When Ba2Ca2AgAu3Bi4 (space group Cm, no. 8) is calculated with DFT-PBEsol, the atomic volume is 28.3 Å^3/atom.
When ordered Ba0.5Sr0.5F2 (space group P4/mmm, no. 123) is calculated with MS1, the atomic volume is 18.3 Å^3/atom.
We ran WC on β-Ga2O3 (space group C2/m) (-1% uniaxial strain along [010]) and found that its atomic volume is 10.6 Å^3/atom. In the lab, unstrained Ga2O3 (C2/m) shows a volume of 10.44 Å³/atom (273 K, diffraction).
We ran DFT-r2SCAN on MgScZn (space group P-62m, no. 189) and found that its atomic volume is 19.7 Å^3/atom.
When WC-type zirconium monosulfide (-2% biaxial strain in the (10-10) plane) is calculated with DFT-HSE06, the atomic volume is 17.2 Å^3/atom. Experimentally, unstrained ZrS (P4/nmm) has a volume of 19.88 Å³/atom (diffraction).
When Pb4SSeTe2 (space group R-3m, no. 166) is calculated with DFT (LDA), the atomic volume is 28.8 Å^3/atom.
We ran mBEEF on MnNb (space group Pm-3m, no. 221) and found that its atomic volume is 13.8 Å^3/atom.
We ran PET-OMAD-S (machine-learned potential) on LuInB2O6 (space group R-3, no. 148) and found that its atomic volume is 11.0 Å^3/atom.
When germanium is calculated with PET-OMAD-S (machine-learned potential), the atomic volume is 22.8 Å^3/atom. When it is measured, the volume is 22.64 Å³/atom (298 K, diffraction).
When YScIn2N4 (space group R3m) (-2% uniaxial strain along [0001]) is calculated with DFT-r2SCAN, the atomic volume is 12.7 Å^3/atom.
When platinum (+2% uniaxial strain along [001]) is calculated with DFT-r2SCAN, the atomic volume is 15.3 Å^3/atom. As measured, unstrained Pt (Fm-3m) has a volume of 15.09 Å³/atom (diffraction).
We ran DFT-r2SCAN on Hg2MnZnS2Se2 (space group Cm, no. 8) (remark: not the ground state) and found that its atomic volume is 24.8 Å^3/atom.
We ran r²SCAN+SOC on Ru5Rh3 (space group Amm2, no. 38) and found that its atomic volume is 13.6 Å^3/atom.
When In2GaSb3 (space group P3m1, no. 156) is calculated with r²SCAN+SOC, the atomic volume is 33.1 Å^3/atom.
When In3P2Sb (space group P3m1) is calculated with PET-OMAD-S (machine-learned potential), the atomic volume is 28.2 Å^3/atom.
We ran DFT-HSE06 on Ge3Si7 (space group Imm2) (+1% uniaxial strain along [010]) and found that its atomic volume is 21.0 Å^3/atom.
We ran DFT-r2SCAN on Ti2ZnN (space group C2/m, no. 12) and found that its atomic volume is 12.9 Å^3/atom.
When YBiSe2F2 (space group Pm) is calculated with DFT (LDA), the atomic volume is 19.4 Å^3/atom.
We ran MS1 on ZrRuCoP2 (space group I-4m2, no. 119) and found that its atomic volume is 13.5 Å^3/atom.
When BaYF5 (space group P4/mmm, no. 123) is calculated with DFT-PBEsol, the atomic volume is 13.8 Å^3/atom.
We ran DFT-HSE06 on CdCN2 (space group R-3m) (+1.6% biaxial strain in the (11-20) plane) and found that its atomic volume is 13.6 Å^3/atom. Experimentally, unstrained CdCN2 (R-3m) has a volume of 13.10 Å³/atom (diffraction).
We ran rMS-RPBEl on Rb2NaInBr4 (space group P2/m, no. 10) and found that its atomic volume is 40.8 Å^3/atom.
We ran WC on Cs2AgRhCl6 (space group Fm-3m, no. 225) and found that its atomic volume is 25.4 Å^3/atom.
We ran TM on Cd4Se2STe (space group Pm, no. 6) and found that its atomic volume is 29.0 Å^3/atom.
We ran DFT-r2SCAN on KCoO2 (space group P4/nmm, no. 129) (-1% biaxial strain in the (001) plane) (remark: not the ground state) and found that its atomic volume is 14.2 Å^3/atom. When unstrained KCoO2 (P4/nmm) is measured, the volume is 14.36 Å³/atom (diffraction).
We ran DFT-PBEsol on AlInNb2O8 (space group P2, no. 3) and found that its atomic volume is 11.0 Å^3/atom.
We ran DFT-r2SCAN on Li2GeTe3 (space group Imm2, no. 44) and found that its atomic volume is 30.4 Å^3/atom.
We ran r²SCAN+rVV10 on ordered W0.5Mo0.5Te2 (space group Cmm2, no. 35) and found that its atomic volume is 26.3 Å^3/atom.
When HfTi2GeO8 (space group C2/m, no. 12) is calculated with OFR2, the atomic volume is 10.6 Å^3/atom.
We ran DFT-PBEsol on BaPdZn2Al (space group Imm2, no. 44) (at 2 GPa) and found that its atomic volume is 20.5 Å^3/atom.
When TaNiGa (space group F-43m) (-2% biaxial strain in the (001) plane) is calculated with B1WC, the atomic volume is 14.7 Å^3/atom.
When B5P3AsSb (space group R3m) is calculated with GFN1-xTB (tight binding), the atomic volume is 13.1 Å^3/atom.